First-principles data

crystal & space group & case & theory & remark & result & observed \\
\hline
Na6Mn2C2AsPO14 & Pm & - & DFT (PBEsol) & doubtful & orientationally averaged effective hole mass (harmonic average) 3.131 mₑ & - \\
tetragonal selenium monosulfide & P4/mmm & (001) facet, 8.2 Å film & DFT-LDA & - & electronic density of states near the Fermi level (within about 0.2 eV) 0.546 states/eV per atom & - \\
rhombohedral zinc(II) chloride & R-3m & 2D sheet, 4 layers & HSE06@PBE & - & calculated minimum direct energy gap 5.788 eV & - \\
alpha-ThSi2-type strontium disilicide & - & (110) facet, 7.8 Å film & r²SCAN+D4 & - & WF 3.33 eV & - \\
cubic Fe3Ge & Pm-3m & (111) facet, 10.5 Å film & DFT-LDA & doubtful: it includes the strain energy of another functional's geometry & γ_surf 2.05 J/m2 & - \\
rock-salt BaS & Fm-3m & - & r2SCAN meta-GGA & - & mean atomic volume 33.4 Å^3/atom & volume = 32.58 Å³/atom (diffraction) \\
orthorhombic ordered TiSi0.5Ge0.5 & Pmmm & - & DFT (PBEsol) & - & electronic density of states near the Fermi level (within about 0.4 eV) 0.635 states/eV per atom & - \\
tetragonal lanthanum aluminium oxide & I4/mcm & (100) facet, 10.8 Å film & DFT (PBE) & - & electron affinity (EA) 2.36 eV & - \\
face-centered cubic iridium & - & - & DFT (PBEsol) & - & electronic density of states near the Fermi level (within about 0.4 eV) 0.942 states/eV per atom; Drude plasma energy ħω_p averaged over directions 10.68 eV; mean ρ0 × λ over crystal directions 3.679 10⁻¹⁶ Ω m² & Ir (Fm-3m): product of resistivity and mean free path = 3.8 10⁻¹⁶ Ω m² (film, 295 K, by Fuchs' model, Fuchs-Sondheimer fit of resistivity against thickness) \\
GaAlAsP & I212121 & - & PBE+D3(BJ) & doubtful: it includes the strain energy of another functional's geometry & excess enthalpy over a mechanical mixture of P-4m2 GaAlP2 and P-4m2 GaAlAs2 3.507 meV per atom & - \\
tetragonal BiNa3O4 & I-42m & - & HSE06@PBE & - & calculated band-gap energy 3.18 eV & BiNa3O4 (monoclinic, P2/c): band gap = 2.61 eV (powder) \\
Ba3Zr2TiO9 & P-3m1 & - & DFT (PBE) & - & Voigt–Reuss–Hill shear modulus 94.71 GPa; Hill-averaged Young's modulus 235.6 GPa; highest Γ-point phonon frequency of the simulation cell 755.3 cm⁻¹; Poisson's ratio (Hill) 0.244; polycrystalline P-wave velocity 6.791 km/s; speed of sound (shear waves, polycrystal) 3.953 km/s & - \\
monoclinic Ge5SnSiC5 & Pm & - & PBE+D3(BJ) & doubtful: the cell and its end members may not have kept one structure & excess enthalpy over a mechanical mixture of Pm Ge5Si2C5 and Pm Ge5Sn2C5 102.2 meV per atom & - \\
rhombohedral bismuth chromite & R32 & - & DFT (PBEsol) & - & formation energy from the elements -1.43 eV/atom & - \\
monoclinic ordered Hg0.125Zn0.875Se & Pm & - & Stillinger-Weber (force field) & - & Voigt–Reuss–Hill shear modulus 27.36 GPa; Hill-averaged Young's modulus 71.99 GPa; highest Γ-point phonon frequency of the simulation cell 333.1 cm⁻¹ & - \\
monoclinic Sn2TiSe6 & C2/m & 2D sheet, 2 layers & DFT-LDA & - & electronic density of states near the Fermi level (within about 0.2 eV) 0.271 states/eV per atom & - \\
Sn2SbBr & P-6m2 & (11-20) surface, 6.4 Å film & PET-OMAD-S (machine-learned potential) & - & γ_surf 0.41 J/m2 & - \\
monoclinic lithium selenate & P2_1/c & - & DFT (PBEsol) & - & formation energy from the elements -1.50 eV/atom & Li2SeO4 (R-3): formation enthalpy = -1127.7 kJ/mol (single crystal, 298.15 K, solution calorimetry) \\
orthorhombic AlInCdO4 & Imma & - & SevenNet-0 (machine-learned potential) & - & formation energy from the elements -1.94 eV/atom & - \\
tetragonal hafnium(IV) oxide & - & (100) facet, 3.6 Å film & HSE06@PBE & - & calculated band-gap energy 5.56 eV & bulk HfO2 (monoclinic, P21/c): band gap = 5.7 eV \\
monoclinic ordered Hf0.5Zr0.5S2 & P2/m & As_S (next to 1 Hf and 2 Zr), under +2% of biaxial strain in the (100) plane ({0001} on the underlying hexagonal axes), 1 in 16 & PET-MAD-S 1.6+D3(BJ) (machine-learned potential) & - & substitutional energy 2.74 eV & - \\
trigonal Ga4TeSSe2 & P3m1 & I_S, 1 in 4 & PBE+D3(BJ) & - & lattice parameter a 3.867 Å; c-axis length 15.94 Å; average of the 3 shortest interatomic distances from the doping site 2.810 Å; atomic volume change ΔΩ/Ω0 3.274 % & - \\
PdAg2 & - & (001) film, about 9 Å thick ({110} on the underlying cubic axes), with Li for the outermost Ag & RPBE & - & total DOS at the Fermi energy 0.250 states/eV per atom & - \\
monoclinic WTaSSe3 & Pm & As_Se (site 5 of 6), 16.7% As & LDA+SOC & - & electronic density of states near the Fermi level (within about 0.4 eV) 0.398 states/eV per atom & - \\
BaMg2P2 & P-3m1 & (11-20) surface, 6.6 Å film & PBE0@PBE & - & electron affinity (EA) 2.44 eV & - \\
Sc2PCl2I & - & sheet & HSE06 hybrid DFT & - & electron affinity (EA) 3.23 eV & - \\
orthorhombic CrTa2Si6 & C222 & (001) facet, 12.9 Å film & DFT (PBE) & doubtful & WF 4.01 eV & - \\
Ti2HgSn & Pmmm & (110) surface, 7.3 Å film & DFT (PBEsol) & - & γ_surf 1.25 J/m2 & - \\
MnP-type chromium(III) phosphide & Pnma & (001) facet, 11.8 Å film & DFT (PBEsol) & doubtful & WF 4.89 eV & - \\
cubic NiTiSi & F-43m & - & DFT (PBEsol) & without LO-TO splitting & ω_max(Γ) 344 cm⁻¹ & - \\
4H-stannic sulfide & - & Cl_S (site 2 of 2), 25% Cl & r²SCAN+rVV10 & - & calculated energy separation between the highest filled and lowest empty states 0.000 eV & - \\
α-moly disilicide & - & (001) facet, 11.7 Å film & DFT (PBEsol) & - & electronic density of states near the Fermi level (within about 0.2 eV) 0.349 states/eV per atom & - \\